Computed values

When monoclinic InGa3NAs3 (#8) is calculated with r²SCAN, the cell volume per atom is 20.8 A^3/atom.
We ran PET-OMat-S (machine-learned potential) on tetragonal Ta2Si (ditantalum silicide) (#129) and found that its cell volume per atom is 16.7 A^3/atom.
When In2Ga2Sb3As (P3m1) (-3% biaxial strain in the (0001) plane) is calculated with PET-MAD-S 1.6 (machine-learned potential), the cell volume per atom is 29.1 A^3/atom.
We ran vdW-DF3-opt1 on orthorhombic SnSi4C (#44) and found that its cell volume per atom is 18.6 A^3/atom.
We ran r2SCAN-L on half-Heusler MgPtSb (#216) (ε_biax = -1% in the (110) plane) and found that its cell volume per atom is 20.8 A^3/atom.
When Hf2ZrTiN2 (Amm2) is calculated with r²SCAN, the cell volume per atom is 14.8 A^3/atom.
When rhombohedral HfSeH2 (#160) is calculated with PET-OMAD-S (machine-learned potential), the cell volume per atom is 11.6 A^3/atom.
When rhombohedral MgGa2Te4 (#166) is calculated with LDA, the cell volume per atom is 29.9 A^3/atom.
When monoclinic InGa2BAs3P (#8) is calculated with GGA-PBEsol, the cell volume per atom is 20.8 A^3/atom.
We ran vdW-DF3-opt2 on BeAg2I4 (I-42m) and found that its cell volume per atom is 33.5 A^3/atom.
When FeNbF6 (Fm-3m) is calculated with r²SCAN, the cell volume per atom is 16.0 A^3/atom. In experiments on FeNbF6 (R-3), the volume is 14.92 Å³/atom (diffraction).
We ran SevenNet-0 (machine-learned potential) on hexagonal RuAg3 (#187) and found that its cell volume per atom is 16.9 A^3/atom.